Calculations on CdHgS2 [I-42d, tetragonal] (under biaxial strain of +1.5% in the (100) plane, other dimensions fixed) with HSE (remark: without LO-TO splitting) yield a highest-frequency Γ mode without LO–TO splitting of 273 cm^-1.
Calculations on Sr2AlAsO6 [Fm-3m] (+2% uniaxial strain along [111], other dimensions held) with r²SCAN (remark: doubtful: two programs disagree under PBEsol) yield a calculated band gap of 2.0 eV.
With GGA-PBEsol, we obtain for Ba3GeO5 [P-43m] (remark: doubtful) a harmonic average of the effective mass of holes over crystal directions of 1.002 m_0.
With GGA-PBEsol, we obtain for Ba4Tl3InP4 [Cm, monoclinic] (remark: doubtful) a relative permittivity ε_r (electronic contribution, averaged over directions) of 13.40 and an orientationally averaged refractive index in the long-wavelength limit of 3.661.
With r²SCAN, we obtain for Al6NP4As [P3m1, trigonal] an effective mass of electrons of 0.28 m_0.
Calculations on LaPdSn [P63/mmc, hexagonal] with HSE yield a lowest optical phonon frequency at Γ (imaginary shown as negative) of 39.29 cm^-1.
Calculations on L12-ordered Au3Cu ((110) in-plane biaxial strain of -1%) with HSE yield an average volume per atom of 16 Å3/atom. Measurements on unstrained Au3Cu (Pm-3m) find a volume of 15.58 Å³/atom (diffraction).
Calculations on Nb4Ni [Fmmm, orthorhombic] (4 GPa) with GGA-PBEsol yield a lowest optical phonon frequency at Γ (imaginary shown as negative) of 77.16 cm^-1.
Calculations on Pd4GeSi [P4/mmm, tetragonal] with MACE-MPA-0 (machine-learned potential) yield a lowest optical phonon frequency at Γ (imaginary shown as negative) of 97.32 cm^-1.
With vdW-DF-cx, we obtain for LaCu2B2C [I4/mmm, tetragonal] an average DOS within approximately ±0.2 eV of the Fermi level of 0.404 states/eV per atom.
With LDA, we obtain for PdPtS4Cl4 [P-1] an average volume per atom of 19 Å3/atom.
Calculations on BaWAs3 [C2/m, monoclinic] (3 GPa) with r²SCAN yield a lattice parameter a of 16.94 angstrom, a b-axis lattice constant of 4.541 angstrom, a lattice parameter c of 7.180 angstrom, a crystallographic density D_x of 6.651 g/cm³, a ⟨d_NN⟩ of 2.572 angstrom and a shortest As–neighbor distance in the first coordination shell of 2.369 angstrom.
With AM05, we obtain for SrRu2SiP [I4mm] an average volume per atom of 17 Å3/atom.
Calculations on AlIn3 [P63/mmc, hexagonal] with rev-vdW-DF2 (remark: doubtful: it includes the strain energy of another functional's geometry) yield an enthalpy of mixing ΔH_mix with respect to pure P63/mmc aluminum and P63/mmc indium of 107.9 meV per atom.
Calculations on SrPdRuGe2 [I-4m2, tetragonal] with HSE yield a calculated band gap of 0.0 eV.
With HSE, we obtain for Pd5Ag3 [Cmmm, orthorhombic] an average DOS within approximately ±0.2 eV of the Fermi level of 0.478 states/eV per atom.
Calculations on KCo2As2 [I4/mmm, tetragonal] with SG4 yield an average volume per atom of 19 Å3/atom.
Calculations on LaZnGe [P6/mmm, hexagonal] with r²SCAN yield an average DOS within approximately ±0.2 eV of the Fermi level of 0.643 states/eV per atom, an intraband plasma frequency ω_p (isotropic average) of 3.836 eV, a basal-plane Drude plasma energy ħω_p of 3.864 eV, an unscreened plasma frequency along c of 3.780 eV, a ρ × λ (directional average) of 16.41 10⁻¹⁶ Ω m² and an in-plane ρλ product of 16.67 10⁻¹⁶ Ω m².
Calculations on KHBr2 [R-3m] with SevenNet-0 (machine-learned potential) yield a lowest optical phonon frequency at Γ (imaginary shown as negative) of 47.96 cm^-1.
Calculations on Sc2MoN4 [Fddd, orthorhombic] with r²SCAN yield a harmonic average of the effective mass of holes over crystal directions of 0.913 m_0.
With LDA+U, we obtain for CsNaMoCl6 [P312, trigonal] an average DOS within approximately ±0.2 eV of the Fermi level of 0.815 states/eV per atom, a spin polarisation in the vicinity of the Fermi level of 100 % and a maximum site-projected spin moment of 1.563 Bohr magnetons.
Calculations on SrGeP2O8 [C2/m] (-1% uniaxial strain along [010]) with optB88-vdW yield a calculated minimum vertical band gap of 4.763 eV.
Calculations on Ti2WIn [P4/mmm] (+3% uniaxial strain along [110]) with HSE (remark: without LO-TO splitting) yield a highest-frequency Γ mode without LO–TO splitting of 311 cm^-1.
With PET-OMAD-S (machine-learned potential), we obtain for K2Ag2SeTe [P-6m2] a G_VRH of 14.84 GPa, a Young's modulus (Voigt–Reuss–Hill average) of 37.51 GPa, an elastic stiffness coefficient c11 of 77.67 GPa, an elastic stiffness coefficient c12 of 37.58 GPa, an elastic stiffness coefficient c13 of 11.99 GPa and an elastic stiffness coefficient c33 of 21.15 GPa.